vacancy-ordered double perovskite Cs2PbCl6: calculated and measured properties

### Lattice constant a
| source | value | notes |
|---|---|---|
| measured | 10.415 Å | experimental value quoted from earlier work |
| measured | 10.42 Å | K2PtCl6 type |
| GGA-PBE | 10.83 Å | calculated |
| HSE06 hybrid DFT | 10.73 Å | calculated |
| r2SCAN meta-GGA | 10.54 Å | calculated |

### Volume
| source | value | notes |
|---|---|---|
| measured | 31.57 Å³/atom | diffraction |
| measured | 31.39 Å³/atom | diffraction |
| DFT-LDA | 28.43 Å³/atom | calculated |
| MACE-MPA-0+D3(BJ) (machine-learned potential) | 32.64 Å³/atom | calculated |
| GGA-PBEsol | 31.44 Å³/atom | calculated |
| HSE06 hybrid DFT | 34.28 Å³/atom | calculated |
| GGA-PBE | 35.3 Å³/atom | calculated |
| PW91 | 34.95 Å³/atom | calculated |
| PET-OMat-S (machine-learned potential) | 35.46 Å³/atom | calculated |
| RPBE | 36.38 Å³/atom | calculated |
| LAK | 31.7 Å³/atom | calculated |
| PBEsol+D3(BJ) | 28.78 Å³/atom | calculated |
| r2SCAN meta-GGA | 32.55 Å³/atom | calculated |
| PET-OMAD-S (machine-learned potential) | 31.5 Å³/atom | calculated |
| MACE-MPA-0 (machine-learned potential) | 36.43 Å³/atom | calculated |
| AM05 | 34.7 Å³/atom | calculated |